First-principles data

Crystal	Symmetry	Case	Theory	Remark	Result	lab value
V₄MnRu	P4/mmm, #123	[100], [001] shear strain component = +3%	BLYP	-	calculated bandgap 0.00 eV	-
La₂S₂Te	Immm, #71	-	PET-OMat-S (machine-learned potential)	-	V/N 36.2 Å³ per atom	-
Fe₇Ni₂	P3̄m1, #164	+3.6% biaxial strain parallel to (0001)	PET-OMat-S (machine-learned potential)	-	strain energy per atom 30.37 meV/atom; half-trace of the in-plane stress tensor (compression negative) 11.26 GPa	-
rutile-type SiO₂	-	-	HSE06	-	volumetric mass density 4.293 g/cm³; mean NN distance 1.757 Å; lattice constant a 4.177 Å; unit-cell parameter c 2.664 Å; minimum distance from Si to any other atom 1.757 Å	density = 4.289 g/cm³ (stishovite), a = 4.181, c = 2.666 Å (diffraction)
KScS₂	P6₃/mmc, #194	-	r2SCAN+D3(BJ)+SOC	-	ΔE_f -2.14 eV per atom	-
ErPt₂Zn₃	P6/mmm, #191	-	PBEsol	-	volumetric mass density 12.40 g/cm³; mean NN distance 2.668 Å; lattice constant a 5.262 Å; unit-cell parameter c 4.206 Å; avg. NN distance at the Er site (18 neighbors) 3.258 Å	-
NaAg₂TlSe₂	P3̄m1, #164	-	r2SCAN	doubtful: the gap is so narrow that the bands may be inverted	average electron effective mass 0.05 m0	-
ReFe₂Si	Fm3̄m, #225	-	r2SCAN	-	calculated bandgap 0.00 eV	-
TaCl₃Br	C2/m, #12	-	HSE06+D3(BJ)	-	B_0 20 GPa	-
ordered Sr₁.₅Ca₁.₅Si₅	C2, #5	-	HSE12s	-	V/N 23.0 Å³ per atom	-
ZnO	F-43m	+2.25% shear strain between [110] and [001]	PET-MAD-S 1.6 (machine-learned potential)	-	strain energy per atom 1.351 meV/atom; shear stress σ_s 1.574 GPa	-
Ba₄Bi₂S	I4/mmm, #139	at 4.5 GPa	HSE06	-	calculated smallest direct gap 1.011 eV; m_h* (harmonic average over directions) 0.491 m0	-